DFT results

tetragonal Bi$_2$RuAlO$_6$ (P4/mmm) by PBEsol → density 9.345 g/cm³, mean distance to the nearest neighbour 2.053 Å, lattice constant a 3.839 Å, lattice constant c 7.742 Å, mean distance from the Bi site to its 12 nearest neighbours 2.723 Å
trigonal ordered GaP$_{0.5}$Sb$_{0.5}$ (P3m1) by SevenNet-l3i5 (machine-learned potential) → volume 24.8 Å³/atom
spinel CdIn2Se4 (Fd-3m) by PBE (remark: doubtful: the gap is so narrow that the bands may be crossed or inverted) → calculated smallest direct gap 0.167 eV; vs experiment: CdIn2Se4 (P-42m): smallest direct gap 1.72 eV (photocurrent spectral response in a photoelectrochemical cell)
tetragonal SnSi$_2$Ge$_3$ (I$\bar{4}$m2), +0.75% (001) biaxial strain by PBE → calculated smallest direct gap 0.180 eV
4H-germanium, +2.4% (0001) biaxial strain, out-of-plane dimension fixed by PET-OMat-S (machine-learned potential) → energy relative to the unstrained cell 11.56 meV/atom, mean in-plane stress, positive in tension 3.070 GPa
cubic AuCu$_2$ (Fd$\bar{3}$m), keeping the MgCu$_2$ lattice by PET-OMat-S (machine-learned potential) (remark: without LO-TO splitting) → top optical phonon 300 cm-1
orthorhombic molybdenum hemicarbide, at a pressure of 7.5 GPa by LDA → lattice constant a 4.658 Å, lattice constant b 5.922 Å, lattice constant c 5.111 Å, density 9.607 g/cm³, mean distance to the nearest neighbour 2.063 Å, shortest distance from C to its first shell of neighbours 2.063 Å; vs experiment: Mo2C (Pbcn): a = 4.737, b = 6.032, c = 5.202 Å (powder XRD, on the paper's own axes); Mo2C (orthorhombic, Pbcn) at ambient pressure: density 9.18 g/cm³ (298 K)
MgSnO3 (R3m), +1% biaxial strain in the (0001) plane by optB88-vdW → calculated band gap 0.00 eV; vs experiment: MgSnO3 (phase not stated): optical gap 3.38 eV (film, direct allowed, spray-deposited from 1:1 Mg:Sn solution, annealed at 500 C, Tauc plot)
trigonal Se (P3221), -0.8% biaxial strain in the (0001) plane by PET-MAD-S 1.6+D3(BJ) (machine-learned potential) (remark: doubtful: it relaxed to a cell whose proportions differ from the given one's by over 8%) → lowest optical phonon at the zone centre (negative if imaginary) 96.43 cm⁻¹
tetragonal W$_2$PtGa$_5$ (P4/mmm) by PET-OMat-S (machine-learned potential) → bulk modulus 149 GPa
InN (indium mononitride), +1% (0001) biaxial strain by PBEsol → strain normal to the (0001) plane -0.822 %
monoclinic ordered Sn$_{0.125}$Ge$_{0.125}$Si$_{0.75}$ (Cm), Cm atomic arrangement with 50% mixed pairs by r2SCAN0 (remark: doubtful: it includes the strain energy of another functional's geometry) → energy relative to the P-42m order -4.140 meV/atom
TiTaAl6 (Cmmm), +3% biaxial strain in the (001) plane by LDA → lattice constant a 5.515 Å, lattice constant b 8.743 Å, lattice constant c 5.321 Å, density 5.057 g/cm³, mean distance to the nearest neighbour 2.656 Å, shortest distance from Ta to its first shell of neighbours 2.661 Å
monoclinic FeTeO$_3$F (P2$_1$/c) by PBE+U → net moment 0.00 μB/atom
tetragonal TiPt$_2$Pd (P4mm) by EAM (force field) → volume 15.6 Å³/atom
FeSi-type ruthenium monosilicide (P2$_1$3) by r2SCAN → energy of formation -0.65 eV/atom; vs experiment: RuSi (phase not stated): formation enthalpy -84.098 kJ/mol, or -0.43581 eV/atom